According to PBEsol0, RbLiGeF6 (P312, No. 149) has a calculated VBM–CBM gap of 9.40 eV.

According to HSEsol, V3Ru3Ga2 (R3m, No. 160) has a calculated VBM–CBM gap of 0.00 eV.

According to DFT-PBEsol, CrSn12 (Im-3) has a calculated VBM–CBM gap of 0.00 eV.

According to hybrid DFT (HSE06), In3AlGaPAs4 (C2, No. 5) has a calculated VBM–CBM gap of 1.12 eV.

According to HSE06+D3(BJ), La2SeO5 (Aem2, No. 39) has a calculated VBM–CBM gap of 4.97 eV.

At the DFT-PBEsol level, aluminum titanate (Pnnm, No. 58) (ε_biax = +2% in the (010) plane) shows a calculated VBM–CBM gap of 3.64 eV.

According to HISS+SOC, Ag2MgGeS2Se2 (Fmm2, No. 42) has a calculated VBM–CBM gap of 1.84 eV.

At the hybrid DFT (HSE06) level, molybdenum diarsenide (Cmc2_1, No. 36) (ε_biax = -1% in the (001) plane) shows a calculated VBM–CBM gap of 0.00 eV. In the lab, unstrained MoAs2 (C2/m) shows a band gap of 0 eV (a metal, no gap).

At the DFT (r2SCAN) level, H4Hg2N2BrCl (Pmm2, No. 25) (ε_biax = -1.2% in the (001) plane) shows a calculated VBM–CBM gap of 2.68 eV.

According to r2SCAN+SOC, CaLaIrZn (Amm2) (-0.75% uniaxial strain along [001]) has a calculated VBM–CBM gap of 0.00 eV.

According to hybrid DFT (HSE06), USbS (P4/nmm) has a calculated VBM–CBM gap of 0.00 eV.

According to DFT (LDA), AuCuIn2Bi4 (P3m1, No. 156) (ε_biax = -1% in the (0001) plane) has a calculated VBM–CBM gap of 0.00 eV.

According to HSE12s, HfTa2NiSi4 (Pmm2, No. 25) (at 3 GPa) has a calculated VBM–CBM gap of 0.00 eV.

According to B3PW91, cristobalite-like germanium diselenide (I-42d, No. 122) has a calculated VBM–CBM gap of 2.85 eV. Experimentally, GeSe2 (amorphous) has an optical gap of 2.2 eV (optical absorption).

At the PBEsol+DMFT level, L12 SnNi3 (Pm-3m, No. 221) shows a calculated VBM–CBM gap of 0.00 eV. Measurements on SnNi3 (P63/mmc) find a band gap of 0 eV (metallic, no gap).

According to hybrid DFT (HSE06), Sc2SeTe2 (R-3m, No. 166) has a calculated VBM–CBM gap of 0.81 eV.